DFT results

compound, space group, system, method, calculated electronic band gap [eV], expt.
ordered In0.8Al0.2P, R3m, "ε_[0001] = +2%, uniaxial", RPBE, 0.95, "In0.8Al0.2P (P63mc): band gap 1.8 eV (nanostructure, 300 K, broad cathodoluminescence peak assigned to the shell)"
tetragonal LaOCl, P4/nmm, -, GW (G0W0 from PBE), 6.44, -
wurtzite BAs, -, -, GGA-PBEsol, 1.01, "BAs (zincblende, F-43m): band gap 1.82 eV"
BiAlO3, R-3c, -, mBJ, 3.35, -
Mo4SSe7, P3m1, "-3.6% biaxial strain in the (0001) plane, other dimensions held", r²SCAN, 0.72, -
Fe4CoPd2Ni, R3m, -, r²SCAN, 0.00, -
InGaAlSb3, P3m1, -, HSE, 0.43, -
double perovskite Sr2GaTaO6, Fm-3m, -, HSE, 5.54, -
SnBi4Te7, P-3m1, -, rev-vdW-DF2, 0.30, -
Hg2ZnSeTe2, I-4m2, -, GGA-PBE, 0.00, -
HfZr2GeO8, Pmm2, -, HSE06@PBE, 2.45, -
Cd3ZnPbSeTe4, C222, lattice fixed to that of Cd3ZnHgSeTe4, HSE06@PBE, 0.59, -
KLaSn2O6, P4/mmm, under biaxial strain of +1.6% in the (001) plane, r²SCAN, 1.99, -
BaCd2P2, P-3m1, P = 6 GPa, HSE06@PBE, 1.51, "BaCd2P2 (P-3m1) at ambient pressure: band gap 1.46 eV (powder, photoluminescence)"
Pb2SbF, P4/mmm, -, RPBE, 0.00, -
MnP-type PdSi, Pnma, +2.4% biaxial strain in the (010) plane, revPBE, 0.00, "unstrained PdSi (B31, Pnma): band gap 0 eV (a metal, no gap)"
Sc2YN3, I4/mmm, on the lattice of Sc2InN3, GGA-PBEsol, 0.00, -
ordered Ta1.5Nb1.5Zn2, Amm2, -, GGA-PBEsol, 0.00, -
LaAg2, P6/mmm, -, PW91, 0.00, -
Cr3Hf2ZrN6, Amm2, -, r²SCAN, 0.00, -
Na3As-type Li3P, -, -, HSE06@PBE, 1.30, -
NiSBr, -, sheet, HSE, 0.00, -
In2Ga2P3As, Cm, -, r²SCAN, 1.13, -
ZrTe2, P-3m1, lattice fixed to that of RhTe2, GGA-PBEsol, 0.00, -
AlWN2, P-6m2, lattice fixed to that of VWN2, WC, 0.00, -
CdSnSiGeO7, P1, "under biaxial strain of +2% in the (001) plane, other dimensions fixed", GGA-PBEsol, 1.58, -
Ga2AlN3, P63mc, -, GW (G0W0 from PBE), 3.59, "Ga2AlN3 (alloy, P63mc): band gap 4.09 eV (film, photoluminescence peak)"
cinnabar HgTe, -, -, HSE06@PBE, 0.70, HgTe (F-43m): band gap 0.0 eV (300 K)
HfZrSnS6, P3m1, -, HSE06@PBE, 1.72, -
Ti2Ru4NiAl3, P4mm, -, LAK, 0.00, -
CuPt-ordered GaP0.5As0.5, -, -, HSE06@PBE, 1.46, "GaP0.5As0.5 (alloy, F-43m): band gap 2.0 eV (300 K)"
CdGeI4, Pm, "ε_[010] = -1.5%, uniaxial", HSE06@PBE, 2.41, -